ZnH2Se2O8 (P21/c): theory against experiment

### Volume
| source | value | notes |
|---|---|---|
| r2SCAN+rVV10 | 11.79 Å³/atom | calculated |
| r²SCAN | 12.2 Å³/atom | calculated |
| expt. | 12.20 Å³/atom | diffraction |